K2PdC2 (P-3m1): calculated and measured properties

Direct gap
- expt.: 2.55 eV (smallest direct gap, powder, diffuse reflectance)
- calculated, DFT-PBE: 1.43 eV
- calculated, GW (G0W0@LDA): 2.00 eV
- calculated, PBEsol+SOC: 1.30 eV
- calculated, GW (G0W0@HSE06): 2.72 eV
- calculated, DFT-PBEsol: 1.35 eV
- calculated, r2SCAN+D3(BJ)-ATM: 1.62 eV
- calculated, GW (G0W0@PBE): 2.05 eV
- calculated, WC: 1.35 eV
- calculated, rMGGAC: 1.62 eV
- calculated, DFT (LDA): 1.39 eV
- calculated, HSE06@PBE: 2.35 eV
- calculated, hybrid DFT (HSE06): 2.29 eV
- calculated, GLLB-SC: 3.34 eV
- calculated, DFT (r2SCAN): 1.60 eV

Lattice constant c
- expt.: 5.287 Å (295 K, synchrotron powder diffraction)
- expt.: 5.282 Å (298 K, neutron powder diffraction)
- expt.: 5.294 Å (4 K, neutron powder diffraction)
- calculated, DFT-PBE: 5.285 Å
- calculated, DFT (LDA): 5.187 Å
- calculated, DFT-PBEsol: 5.226 Å
- calculated, DFT (r2SCAN): 5.26 Å
- calculated, hybrid DFT (HSE06): 5.274 Å

Lattice constant a
- expt.: 5.106 Å (298 K, neutron powder diffraction)
- calculated, DFT-PBE: 5.166 Å
- calculated, DFT-PBEsol: 5.092 Å
- calculated, DFT (LDA): 4.959 Å
- calculated, hybrid DFT (HSE06): 5.157 Å
- calculated, DFT (r2SCAN): 5.113 Å

Band gap
- expt.: 2.55 eV (optical gap, at the absorption edge's inflection point, at an unstated temperature, by diffuse reflectance, on a powder)
- calculated, r2SCAN+rVV10: 1.55 eV
- calculated, hybrid DFT (HSE06): 2.27 eV
- calculated, G0W0@r2SCAN, by G0W0, as the ionisation rates use it: 2.48 eV
- calculated, DFT-PBEsol: 1.34 eV
- calculated, DD-RSH-CAM with spin-orbit coupling: 3.14 eV
- calculated, GW (G0W0@LDA): 1.97 eV
- calculated, evGW0: 2.70 eV
- calculated, GW (G0W0@HSE06): 2.69 eV
- calculated, DFT-PBE: 1.40 eV
- calculated, DFT (r2SCAN): 1.58 eV
- calculated, AM05: 1.41 eV
- calculated, GW (G0W0@PBE): 2.02 eV
- calculated, DFT (LDA): 1.37 eV
- calculated, HSE06@PBE: 2.31 eV

Highest zone-center phonon (calculated without LO-TO splitting)
- expt.: 1850 cm⁻¹ (powder, Raman)
- calculated, vdW-DF-cx: 1813 cm⁻¹
- calculated, DFT (LDA): 1861 cm⁻¹
- calculated, PET-MAD-S 1.6 (machine-learned potential): 1820 cm⁻¹
- calculated, PET-OMAD-S (machine-learned potential): 1818 cm⁻¹
- calculated, DFT-PBEsol: 1828 cm⁻¹
- calculated, DFT-PBE: 1836 cm⁻¹
- calculated, DFT (r2SCAN): 1868 cm⁻¹